Experimentally, InFeO3 (P63/mmc) has a volume of 11.67 Å³/atom (296 K, diffraction). According to DFT (PBEsol), InFeO3 (Pm-3m) has an atomic volume of 10.4 Å³/atom.
According to DFT (PBE), Si2GeO6 (#21) (-0.8% uniaxial strain parallel to [100]) has an atomic volume of 14.9 Å³/atom.
According to PET-MAD-S 1.6 (machine-learned potential), ordered LiTa0.5Nb0.5O3 (#146) (+0.8% equibiaxial strain in (0001)) has an atomic volume of 10.6 Å³/atom.
According to DFT (PBEsol), Si4CSn3 (#6) has an atomic volume of 21.6 Å³/atom.
According to rigid-ion Morse (force field), SrMgO2 (R-3m) has an atomic volume of 13.0 Å³/atom.
According to DFT (PBEsol), CdIn2SnSb4 (#8) (-0.75% equibiaxial strain in (001)) has an atomic volume of 34.2 Å³/atom.
According to DFT (PBEsol), Li3NbS4 (#215) (+1.5% equibiaxial strain in (001)) has an atomic volume of 27.9 Å³/atom.
Experiment gives SrMgF4 (P21) a volume of 13.31 Å³/atom (298 K, diffraction). At the DFT-LDA level, SrMgF4 (#31) shows an atomic volume of 11.8 Å³/atom.
At the DFT (PBE) level, PbZnS2 (#166) shows an atomic volume of 21.4 Å³/atom.
At the PET-OMAD-S+D3(BJ) (machine-learned potential) level, NbP (#109) (at 6 gigapascals) shows an atomic volume of 14.6 Å³/atom.
According to DFT (PBEsol), double perovskite Cs2AgAsCl6 (Fm-3m) (-1.2% uniaxial strain along [001]) has an atomic volume of 27.5 Å³/atom.
According to PET-OMat-S+D3(BJ) (machine-learned potential), InGa3As4 (Cm) (+0.8% biaxial strain in the (100) plane) has an atomic volume of 24.7 Å³/atom.